Compound	Symmetry	Case	Theory	Volume [Å³ per atom]	lab value
VPdCuP$_2$	Pmn2$_1$	-	r2SCAN+rVV10	14	-
Cr$_2$Sn$_2$S$_5$	P-1	-	r2SCAN+rVV10	21	-
ZnGaN2	Pna21	-	r2SCAN	12	-
B1 niobium(IV) carbide	-	nonmagnetic calculation	r2SCAN	11	NbC (Fm-3m): volume 11.16 Å³/atom (diffraction)
Fe$_2$RuP$_4$	Pmn2$_1$	-	r2SCAN+rVV10	13	-
AuIr$_2$O$_2$F$_8$	P-1	-	r2SCAN	15	-
GaMo$_3$O$_6$	P1	-	r2SCAN	12	-
BaBiSnF7	P21	-	r2SCAN	17	-
Y$_5$GeSe$_5$	C2/m	-	r2SCAN+rVV10	26	-
cadmium polonide	Pnnm	-	PBEsol	36	CdPo (F-43m): volume 37.01 Å³/atom (diffraction)
BiAlO3	Pcca	-	r2SCAN	13	-
FeSeF$_7$	C2/c	-	r2SCAN+U+rVV10	14	-
MoFe$_3$Au$_3$ZnSn	P4/nmm	-	r2SCAN	16	-
TiIr$_2$O$_7$	P2/m	-	r2SCAN+rVV10	11	-
Zn$_2$InCrS$_5$	Pc	-	r2SCAN+rVV10	21	-
La2PtGe2	I41md	no spin	r2SCAN	25	-
Cu2CdMn(AsO4)2	C2/m	-	r2SCAN+U	12	-
HfV$_2$C	P4/nmm	-	r2SCAN	14	-
Zr$_6$SnSi$_2$	P4/mbm	-	r2SCAN	21	-
TiSeF8	P-1	-	r2SCAN+rVV10	16	-
CaMgTe$_2$	I-42d	-	HSE06	39	-
Li2Ag5F12	P-1	-	r2SCAN	13	-
Na$_2$ZnBe$_2$O$_4$	Cm	-	r2SCAN	12	-
Ga$_5$RuO$_4$	P2/m	-	r2SCAN	13	-
Ag4Cu5O10	P-1	-	r2SCAN	12	-
Zr2Mn3Si	P63/mmc	no spin	r2SCAN	14	-
RuIr$_2$O$_7$	C222$_1$	-	r2SCAN+rVV10	10	-
BaLaCu$_2$O$_4$	Pmma	-	HSE06	15	-
PbRuTeO6	P-31c	-	r2SCAN+rVV10	14	-
HfZnP	P3m1	-	r2SCAN+rVV10	17	-
BaSc$_2$Sn$_3$	I4/mmm	-	r2SCAN	31	-
ordered AlSb$_{0.8}$P$_{0.2}$	Pna2$_1$	-	r2SCAN+rVV10	27	-